zinc-blende AlP (F-43m), -0.75% uniaxial strain along [001] / LDA / wavenumber of the lowest-lying optical phonon at the Brillouin zone centre (negative if imaginary): 439.7 cm-1 / mean high-frequency relative permittivity: 8.320 / long-wavelength index of refraction (isotropic average): 2.884 / signed birefringence (n_ε − n_ω): -0.010; vs measured: unstrained AlP (F-43m): electronic permittivity 7.54; unstrained AlP (zincblende, F-43m): refractive index 3 (300 K)
La2LuAlO6 (R3) / PBE / harmonic average of the effective mass of holes over crystal directions: 1.694 m0
RbTe2O6 (Fd-3m), keeping the CsTe2O6 lattice / PBE / DOS within ~0.4 eV of E_F: 0.074 states/eV per atom
Ba2SrTi3O9 (Cmmm), -1.5% uniaxial strain parallel to [001] / rigid-ion Morse (force field) / strain energy: 1.318 meV atom⁻¹ / uniaxial tensile stress (negative in compression): -2.271 GPa
Pd2GeSi (P21/m), +2.25% biaxial strain in the (010) plane, other dimensions held / PBEsol / mean nearest-neighbor separation: 2.475 angstrom / minimum first-shell distance around Ge: 2.538 angstrom / maximum first-shell Ge–neighbour separation r_max: 2.920 angstrom
Cu3In5 (Pm), (001)-plane biaxial strain: -1.5% / PBEsol / DOS within ~0.2 eV of E_F: 0.351 states/eV per atom / strain energy: 2.932 meV atom⁻¹ / mean biaxial stress (tension positive): -1.448 GPa
MnNi2Cl6, atomically thin sheet / PBEsol / electron affinity (EA): 5.46 eV
fluorite-type tin dioxide / AM05+SOC / computed min. direct gap: 1.561 eV; vs measured: SnO2 (P42/mnm): band gap 3.5 eV (approximate)
Mg2CdZn2Se5 (R3m) / PBEsol / formation enthalpy: -0.84 eV atom⁻¹
PtCu6Al (R-3m) / EAM (force field) / second-order elastic constant C11: 181.8 GPa / second-order elastic constant C12: 77.40 GPa / second-order elastic constant C13: 47.73 GPa / second-order elastic constant C33: 196.2 GPa / second-order elastic constant C44: 26.24 GPa
NbTi3Si2Ge2 (Pm), (001)-plane biaxial strain: +3% / r2SCAN+D3(BJ) / N(E_F): 0.567 states/eV per atom
Li4Mg2PbSn (R-3m), +1.5% uniaxial strain parallel to [0001] / PBEsol / DOS within ~0.2 eV of E_F: 0.234 states/eV per atom
cubic strontium titanate, (111)-plane biaxial strain: +1.5% / PBEsol / wavenumber of the lowest-lying optical phonon at the Brillouin zone centre (negative if imaginary): -125.7 cm-1 / mean high-frequency relative permittivity: 6.405; vs measured: unstrained SrTiO3 (cubic perovskite, Pm-3m): electronic permittivity 5.1 (single crystal, ellipsometry)
Zn4GeSiO8 (I-4) / PBE (remark: doubtful) / harmonic average of the effective mass of holes over crystal directions: 3.000 m0
2H-copper indium oxide (P63/mmc) / PBEsol (remark: doubtful) / mean high-frequency relative permittivity: 5.511 / long-wavelength index of refraction (isotropic average): 2.348
Co2Au (I4/mmm) / PBE / DOS within ~0.2 eV of E_F: 0.872 states/eV per atom / mean Fermi velocity ⟨v_F⟩: 3.457 10⁵ m/s / spin polarization near the Fermi level: -66.99 % / Voigt–Reuss–Hill shear modulus: 58.60 GPa / Young's modulus E in the Hill approximation: 157.4 GPa / second-order elastic constant C11: 245.0 GPa
ordered Sn0.25Si0.75 (P3m1), (0001)-plane biaxial strain: +0.8% / PBE / atomic volume: 24.3 Å^3/atom
Rb2CaH2Cl2 (P4/mmm) / r2SCAN+rVV10 (remark: doubtful) / harmonic average of the effective mass of holes over crystal directions: 2.098 m0
Pb2HfTiO6 (Fm-3m), -1.2% uniaxial strain parallel to [110] / PBEsol (remark: doubtful) / harmonic average of the effective mass of holes over crystal directions: 0.438 m0
VAl2 (I4/mmm) / PBEsol (remark: not the ground state) / net magnetic moment μ: 0.21 Bohr magnetons per atom
CrTa3N4 (R-3m) / MACE-MPA-0 (machine-learned potential) / atomic volume: 10.2 Å^3/atom
SiGe (P-6m2) / WC / atomic volume: 21.4 Å^3/atom
Hf2Ta3C5 (R-3m) / RPBE / formation enthalpy: -0.82 eV atom⁻¹
BaSr2O3 (P-3m1), -3% uniaxial strain along [0001], other dimensions held / SevenNet-l3i5 (machine-learned potential) / strain energy: 7.720 meV atom⁻¹ / uniaxial tensile stress (negative in compression): -4.334 GPa